Mn5Ru (Cmmm) by vdW-DF (remark: doubtful: it includes the strain energy of another functional's geometry) -> energy of formation 0.13 eV per atom
AuCd (Pnma) by MACE-MPA-0 (machine-learned potential) -> energy of formation -0.17 eV per atom [measured: AuCd (phase not stated): formation enthalpy = -9.28 kcal/mol (298.15 K)]
Cs5HBr3F (Cm) by HSE06 (remark: doubtful: it includes the strain energy of another functional's geometry) -> energy of formation -1.72 eV per atom
Pt3AuInSn (P3m1) by HSE06 -> energy of formation -0.44 eV per atom
Hf3NbCN3 (Pm-3m) by r²SCAN -> energy of formation -1.54 eV per atom
TaNbAsP (Pmm2) by vdW-DF3-opt1 -> energy of formation -0.81 eV per atom
Sc6TeO12 (R-3) by r²SCAN -> energy of formation -3.34 eV per atom
Mo2Zn2C (P63/mmc) by PET-OMAD-S (machine-learned potential) -> energy of formation 0.03 eV per atom
In2GeTe (I-42d) by MACE-MPA-0 (machine-learned potential) -> energy of formation -0.14 eV per atom
KLi3O2 (Pn-3m) by r²SCAN -> energy of formation -1.35 eV per atom
MgLaNi2Ga2 (P-3m1) by PET-OMat-S (machine-learned potential) -> energy of formation -0.48 eV per atom
In3SbS3 (Cm) by PET-OMAD-S (machine-learned potential) -> energy of formation -0.35 eV per atom
Y3Ni2Ag (P4/mmm) by r²SCAN -> energy of formation -0.33 eV per atom
ordered Cd0.75Zn0.25Se (I-42m) by LDA -> energy of formation -0.56 eV per atom
barium indium tantalate (Fm-3m) by PBEsol -> energy of formation -2.77 eV per atom
RbO3 (P21) by HSE06 (remark: doubtful: it relaxed to a cell whose proportions differ from the given one's by over 8%) -> energy of formation -0.36 eV per atom
VSi (P213) by r²SCAN -> energy of formation -0.45 eV per atom
Sc2SiTe (R-3m) by TPSS (remark: doubtful: it includes the strain energy of another functional's geometry) -> energy of formation -1.00 eV per atom
ScInSnAl (Pmmm) by LDA (remark: doubtful: it includes the strain energy of another functional's geometry) -> energy of formation -0.36 eV per atom
TiAu4Ag (C2/m) by SevenNet-0 (machine-learned potential) -> energy of formation -0.23 eV per atom
AgAu (P4/nmm) by AM05 -> energy of formation -0.03 eV per atom [measured: Ag0.5Au0.5 (alloy, Fm-3m): formation enthalpy = -0.95 kcal/mol (solid solution)]
Ag3Sb11 (Cm) by TM -> energy of formation 0.19 eV per atom
CH2N4 (P1) by rev-vdW-DF2 -> energy of formation 0.11 eV per atom [measured: formation enthalpy = 237.1 kJ/mol (quoted from the NIST WebBook)]
yttrium bromide (R-3) by LDA (remark: doubtful: it includes the strain energy of another functional's geometry) -> energy of formation -2.20 eV per atom [measured: formation enthalpy = -845.6 kJ/mol (298 K, solution calorimetry in 4 N HX)]